Calculated properties

Compound; Symmetry; Theory; Result; measured
LaScBiAlO6; R3; DFT-PBE; "density 6.397 g/cm^3; mean nearest-neighbour distance 2.051 Å; a-axis lattice constant 5.773 Å; lattice parameter c 13.92 Å; mean separation ⟨d⟩ between scandium and its 6 closest neighbors 2.173 Å; mean separation ⟨d⟩ between lanthanum and its 6 closest neighbors 2.490 Å"; -
W2NbC3; Cm; DFT (r2SCAN); "density 12.71 g/cm^3; mean nearest-neighbour distance 2.191 Å; a-axis lattice constant 7.623 Å; unit-cell edge length b 2.958 Å; lattice parameter c 11.80 Å; conventional unit cell angle β 102.7 degrees"; -
Rb2Pt3S4; Fmmm; DFT-PBEsol; "density 6.613 g/cm^3; mean nearest-neighbour distance 2.603 Å; a-axis lattice constant 6.381 Å; unit-cell edge length b 10.85 Å; lattice parameter c 12.83 Å; mean separation ⟨d⟩ between rubidium and its 17 closest neighbors 3.729 Å"; a = 6.39, b = 10.84, c = 13.3 Å (diffraction, on the paper's own axes)
Zr6C2PN; R3; DFT-PBE; "density 6.242 g/cm^3; mean nearest-neighbour distance 2.324 Å; a-axis lattice constant 5.900 Å; lattice parameter c 16.32 Å; mean separation ⟨d⟩ between nitrogen and its 6 closest neighbors 2.302 Å; mean separation ⟨d⟩ between phosphorus and its 6 closest neighbors 2.525 Å"; -
Sn2Te2SSe; Cm; PBE+D3(BJ); "density 6.194 g/cm^3; mean nearest-neighbour distance 2.763 Å; a-axis lattice constant 13.47 Å; unit-cell edge length b 3.980 Å; lattice parameter c 6.867 Å; conventional unit cell angle β 118.4 degrees"; -
Nb4Co4SnPb3; P-43m; DFT-PBEsol; "density 10.59 g/cm^3; mean nearest-neighbour distance 2.569 Å; a-axis lattice constant 5.956 Å; mean separation ⟨d⟩ between tin and its 4 closest neighbors 2.550 Å; mean separation ⟨d⟩ between lead and its 4 closest neighbors 2.589 Å"; -
Mg2TiSnO6; R3; DFT-PBEsol; "density 4.794 g/cm^3; mean nearest-neighbour distance 1.974 Å; a-axis lattice constant 5.171 Å; lattice parameter c 13.96 Å; mean separation ⟨d⟩ between tin and its 6 closest neighbors 2.087 Å; mean separation ⟨d⟩ between titanium and its 6 closest neighbors 1.989 Å"; -
Sr2BrCl2I; P-6m2; DFT (r2SCAN); "density 2.829 g/cm^3; mean nearest-neighbour distance 2.947 Å; a-axis lattice constant 5.021 Å; lattice parameter c 12.18 Å; mean separation ⟨d⟩ between bromine and its 2 closest neighbors 2.929 Å; mean separation ⟨d⟩ between chlorine and its 2 closest neighbors 2.899 Å"; -